DFT results

Cr3 P1 (#121) by PW91 (remark: doubtful: it includes the strain energy of another functional's geometry) -> E_form -0.28 eV/atom; vs lab value: Cr3 P1 (I-4): formation enthalpy -184 kJ/mol (give or take 0.017, at 298 K, from vapour pressures by Knudsen effusion)
SnSiO4 (P2) by WC -> computed min. direct gap 2.611 eV
Al5PAs4 (R3m) by GFN1-xTB (tight binding) -> B_0 68 GPa
Cu2 Ga1 O4 Sc1 (#164), biaxial ε_∥ = +1.5%, (0001) plane by DFT (PBE) -> CBM effective mass 0.46 mₑ
Mo1 S2 Se2 W1 (#156), uniaxial [11-20] strain of +2% by PET-OMat-S+D3(BJ) (machine-learned potential) -> strain energy 4.163 meV/atom, stress along the uniaxial loading direction (positive for tension) 3.505 GPa
orthorhombic NiSi (#62) by DFT (PBE) -> atomic volume 12.2 A^3/atom; vs lab value: volume 12.09 Å³/atom (diffraction)
Cl8 Hf1 Sn1 (#3), uniaxial [100] strain of -3% by PBE+D3(BJ) -> atomic volume 26.9 A^3/atom
O4 Si1 Zr1 (#119), biaxial ε_∥ = -2.4%, (001) plane by GLLB-SC -> computed min. direct gap 6.046 eV
Mo1 Re1 S1 Se3 (#156), under 1 GPa by PBE+D3(BJ) -> N(E) within ~0.2 eV of E_F 0.557 states/eV per atom
Ge1 Pt2 Si1 (#123), under 8 GPa by PBEsol+SOC -> computed band gap 0.00 eV
Ge3S2Se (P-3m1) by PET-OMat-S (machine-learned potential) -> atomic volume 21.0 A^3/atom
In4TeSe2S (Fmm2) by DFT (PBEsol) -> atomic volume 27.1 A^3/atom
SnGe3Si2N8 (Pm), -0.8% biaxial strain in the (001) plane by HSE06@PBE -> computed band gap 3.59 eV
Au3 Pd1 Sn2 (#12), biaxial ε_∥ = +0.75%, (001) plane by PET-MAD-S 1.6 (machine-learned potential) -> strain energy 0.448 meV/atom, average in-plane stress (tensile positive) 0.464 GPa
ferroelectric orthorhombic ZrO2, uniaxial [010] strain of +1.5% by DFT (PBE) -> atomic volume 11.7 A^3/atom; vs lab value: unstrained ZrO2 (Pca21): volume 11.28 Å³/atom (diffraction)
Ca1 F2 (#123) by DFT (PBE) -> computed band gap 5.14 eV; vs lab value: Ca1 F2 (fluorite, Fm-3m): band gap 12.0 eV